Computed values

r2SCAN+rVV10, corrected for spin-orbit coupling gives CsCdAuS2 (Cmme) an energy of formation of -0.9 eV/atom.
PBE0 predicts that alpha-CaSiN$_2$ has an energy of formation of -1.3 eV/atom.
vdW-DF-cx predicts that hexagonal ReB$_2$ has an energy of formation of -0.4 eV/atom.
DFT-PBEsol gives A15 GaMo$_3$ (Pm$\bar{3}$n) an energy of formation of -0.2 eV/atom. Measurements on GaMo3 (Pm-3n) find a formation enthalpy of -66.4 kJ/mol, or -0.172 eV/atom (powder, high-temperature direct synthesis calorimetry).
rev-vdW-DF2 gives LuPrSe$_3$ (Cmcm) an energy of formation of -1.9 eV/atom.
DFT (LDA) gives KIO4 (I41/a) an energy of formation of -0.9 eV/atom. As measured, KIO4 (I41/a) has a formation enthalpy of -467.2 kJ/mol (298 K).
HSE06+D3 predicts that BaZnF4 (Cmc21) has an energy of formation of -3.3 eV/atom.
r2SCAN+D4 gives SnPtHf (F$\bar{4}$3m) an energy of formation of -1.1 eV/atom.
optB86b-vdW predicts that ScF3 (Pm-3m) has an energy of formation of -4.1 eV/atom. Experimentally, it has a formation enthalpy of -1612 kJ/mol.
DFT-r2SCAN predicts that D022 Ni$_3$V (I4/mmm) has an energy of formation of -0.2 eV/atom.
DFT (LDA) predicts that VGdO$_4$ (I4$_1$/amd) has an energy of formation of -3.3 eV/atom.
MS2 predicts that Os$_4$CeP$_{12}$ (Im$\bar{3}$) has an energy of formation of -0.6 eV/atom.
optB86b-vdW predicts that Pr$_2$Te$_4$O$_{11}$ (C2/c) has an energy of formation of -1.9 eV/atom.
PET-OMat (a learned potential that was trained on PBE), at its own relaxed structure and not DFT's gives TaCl$_4$ (C2/m) an energy of formation of -1.3 eV/atom. As measured, it has a formation enthalpy of -705 kJ/mol (monoclinic, 298 K).
r2SCANh predicts that antifluorite Rb$_2$O (Fm$\bar{3}$m) has an energy of formation of -1.0 eV/atom. As measured, it has a formation enthalpy of -339 kJ/mol (298 K).
r2SCAN+rVV10 gives Be$_{12}$Ti (I4/mmm) an energy of formation of -0.2 eV/atom.
DFT-r2SCAN gives XA-type CoFe$_2$Si an energy of formation of -0.3 eV/atom.
BLYP predicts that rhombohedral CsGeBr3 (R3m) (remark: it relaxed far from the starting structure) has an energy of formation of -1.2 eV/atom.
r2SCAN, corrected for spin-orbit coupling gives Th7Rh3 (P63mc) an energy of formation of -0.6 eV/atom. In the lab, Th7Rh3 (P63mc) shows a formation enthalpy of -757.3 kJ/mol (hexagonal, 298 K).
MS2 predicts that Ca2Fe2O5 (Pnma) has an energy of formation of -2.2 eV/atom. As measured, it has a formation enthalpy of -511.3 kcal/mol (298 K).
vdW-DF3-opt2 gives α-CoI$_2$ (P$\bar{3}$m1) an energy of formation of 0.0 eV/atom. When it is measured, the formation enthalpy is -88.7 kJ/mol (298 K).
rev-vdW-DF2 gives CrP4 (C2/c) an energy of formation of -0.3 eV/atom.
vdW-DF2 gives orthorhombic YF3 (Pnma) an energy of formation of -4.5 eV/atom. Measurements on it find a formation enthalpy of -1718.4 kJ/mol (298 K).
B3LYP gives GaLiO$_2$ (Pna2$_1$) an energy of formation of -2.2 eV/atom.
DFT-PBE predicts that UB4 (P4/mbm) has an energy of formation of -0.5 eV/atom. Measurements on UB4 (P4/mbm) find a formation enthalpy of -245.7 kJ/mol (298 K).
HSE06+D3 gives LuCo3 (R-3m) an energy of formation of -0.1 eV/atom.
PET-OMat (a learned potential that was trained on PBE), at its own relaxed structure and not DFT's gives cubic LaH$_2$ an energy of formation of -0.6 eV/atom. Measurements on it find a formation enthalpy of -48.3 kcal/mol, or -0.698 eV/atom (298 K).
revPBE predicts that monoclinic Al$_2$SrO$_4$ has an energy of formation of -2.9 eV/atom. As measured, it has a formation enthalpy of -554.98 kcal/mol (298 K).
DFT-HSE06 gives K3Ta2AsS11 (Cc) an energy of formation of -0.9 eV/atom.
PET-OMATPES (a learned potential that was trained on r2SCAN), at its own relaxed structure and not DFT's predicts that Na$_2$O$_2$ (P$\bar{6}$2m) has an energy of formation of -1.2 eV/atom. As measured, it has a formation enthalpy of -119.2 kcal/mol (298 K).
r2SCAN+rVV10 predicts that A15 V3Ir (Pm-3n) has an energy of formation of -0.6 eV/atom.
DFT-PBE gives Sr3Cu2Sc2O5S2 (I4/mmm) an energy of formation of -2.4 eV/atom.